Calculated properties

[HSE06 hybrid DFT] ZrCuSiAs-type AsLaOZn (space group P4/nmm): unit-cell edge length a = 4.095 angstrom, unit-cell parameter c = 9.127 angstrom [experimental value: a = 4.096, c = 9.07 Å (single crystal, single-crystal X-ray diffraction)]